How well do first-principles methods describe Eu2Pb (Pnma)?

Volume: calculated: r2SCAN 34.13 Å³/atom | lab: 35.52 Å³/atom (diffraction)